Calculated properties

Compound & Symmetry & System & Theory & Remark & Result & measured \\
\hline
Nb2TiVO8 & Cm & -1.6% biaxial strain in the (001) plane & PBE & - & net magnetization 0.17 μ_B/atom & - \\
tetragonal LuSi₂NbO₈ & I-4m2 & biaxial ε∥ = -1.5%, (001) plane & LDA & - & calculated Eg (direct) 3.007 eV & - \\
alpha-Ti & - & - & r²SCAN & - & V/N 17.3 Å^3/atom & volume 17.64 Å³/atom (diffraction) \\
cubic TiGe & F-43m & - & PW91 & doubtful: the cell is unstable against strain in DFT & elastic stiffness constant C11 51.87 GPa; elastic stiffness constant C12 65.69 GPa; elastic stiffness constant C44 -11.94 GPa & - \\
monoclinic CoIn₂F₈ & P2₁/c & - & PBE+U & - & net magnetization 0.27 μ_B/atom & - \\
orthorhombic ZnAuGe₂ & Pmn2₁ & - & PET-OMAD-S (machine-learned potential) & doubtful: it relaxed to a cell whose proportions differ from the given one's by over 8% & V/N 17.8 Å^3/atom & - \\
rhombohedral CdMnO₂ & R-3m & biaxial ε∥ = +2.25%, (0001) plane & PBE & not the ground state & lattice parameter along the a axis 3.338 Å; c-axis lattice parameter 15.74 Å; mass density 6.538 g/cc; average nearest-neighbour interatomic distance 2.295 Å; shortest Mn nearest-neighbour distance 2.255 Å; largest Mn–ligand distance in the first coordination shell 2.255 Å & - \\
monoclinic Mg₂Cd₂Se₃Te & Cm & - & revPBE & - & V/N 31.4 Å^3/atom & - \\
trigonal Rb₃Cl₂Br & P-3m1 & - & PBEsol & - & electron effective mass 0.36 m_e & - \\
cubic Li₂AuGe & F-43m & uniaxial [001] strain of +1.6% & PBEsol & - & density of states N(E) averaged over approximately EF ± 0.2 eV 0.257 states/eV per atom; mean magnitude of the group velocity on the Fermi surface 9.664 10⁵ m/s; elastic strain energy 0.387 meV per atom; tension-positive uniaxial stress 0.559 GPa & - \\
tetragonal NaMgP & P4/nmm & - & PET-MAD-S 1.6 (machine-learned potential) & - & elastic stiffness constant C44 41.63 GPa; ν_VRH 0.157; aggregate compressional wave velocity VP 6.702 km s⁻¹; S-wave velocity of the polycrystalline material 4.275 km s⁻¹; Debye temperature from elastic wave velocities 505.2 K & - \\
TlSe-type In₀.₅Ga₀.₅Se & I4/mcm & biaxial ε∥ = -3%, (100) plane & PET-OMAD-S (machine-learned potential) & - & elastic strain energy 10.08 meV per atom; ⟨σ∥⟩ (tension positive) -2.334 GPa & - \\
rhombohedral KNbO3 & R3m & +1% uniaxial strain along [0001] & LDA & - & elastic strain energy 0.818 meV per atom; tension-positive uniaxial stress 2.171 GPa & - \\
monoclinic PbGe₅ & P2₁ & - & PET-MAD-S 1.6 (machine-learned potential) & - & E_form 0.25 eV atom⁻¹ & - \\
Mg7SSe6 & Imm2 & - & PBE+D3(BJ) & - & calculated Eg (direct) 2.747 eV & - \\
WTe₂ & - & 2D sheet & revPBE & - & electron affinity 3.55 eV & - \\